First-principles data

[PBEsol] Co3 F8 Li4 O1 (space group Cm), Mn_Co defect (site 2 of 3), sublattice concentration 1/9: total magnetization of the cell = 27 Bohr magnetons, highest spin magnetic moment among all atomic sites = 3.171 Bohr magnetons
[PBEsol] Al2 As3 B2 Sb1 (space group Cm) (remark: doubtful): Debye characteristic temperature from elastic data = 312.5 K
[PBEsol] Zr6CN5 (space group Cmmm), (010) surface, 20.6 Å film: density of states within about 0.2 eV of the Fermi energy = 0.281 states/eV per atom
[HSE06@PBE] Ge1 S1 Se1 (space group Cc), Sb_Se defect, with 12.5% antimony (remark: doubtful): theoretical width of the largest electronic gap close to EF = 0.671 eV
[RPBE] CdZnGeO4 (space group Imma): theoretical band gap = 0.91 eV
[PBEsol+D3] beryllium aluminum boride (BeAlB), (110) surface slab, thickness of about 9 Å, with substitution of the outermost Al by Tl: electron work function = 4.54 eV
[PBEsol] AgInSTe (space group R3m): ΔEf = -0.23 eV per atom
[PBE] tantalum vanadium nitride (Ta2VN3) (space group P3), neutral Va_V defect (3-fold site), periodic cell with 36 atoms: density of states within about 0.4 eV of the Fermi energy = 0.259 states/eV per atom
[PBEsol] Nb2CSn MAX phase, neutral C_i defect, periodic cell with 32 atoms: maximum change in position of a host atom = 0.211 Å
[PBEsol] ordered NiGe0.5Si0.5 (space group Pmc21), (010)-oriented surface, 5.6 Å thin film: γ_surf = 2.21 J/m²
[PBEsol] cobalt copper germanide (CoCuGe2) (space group Pmn21), Pd_Co defect, with 12.5% palladium: density of states within about 0.4 eV of the Fermi energy = 0.423 states/eV per atom
[vdW-DF-cx] tungsten molybdenum sulfide (W2MoS6) (space group Cm), ultrathin sheet, 2 monolayers (remark: doubtful): E_vac − E_CBM = 4.18 eV
[MACE-MPA-0 (machine-learned potential)] marcasite-type NiSb2, (010)-oriented surface, 6.3 Å thin film: γ_surf = 0.60 J/m²
[r2SCAN] Nb-W-Al compound NbWAl6 (space group P4/mmm), neutral Vac_Nb defect, periodic cell with 32 atoms: average outward movement of the atoms coordinating the defect site = -0.049 Å, maximum change in position of a host atom = 0.135 Å
[r²SCAN+rVV10] Cl1 Cr1 O1 (space group Pmmn): cell length a = 3.184 Å, unit-cell edge length b = 3.859 Å, length of lattice vector c = 7.672 Å; vs experiment: a = 3.179 Å (on the paper's own axes)
[PBE+D3(BJ)] 4H-PbI2, ultrathin sheet, 2 monolayers: theoretical lowest direct bandgap = 2.465 eV; vs experiment: PbI2 (P63mc): optical gap 2.58 eV (nanostructure, 3 layers, 3 nm, 4 K, exciton photoluminescence peak wavelength)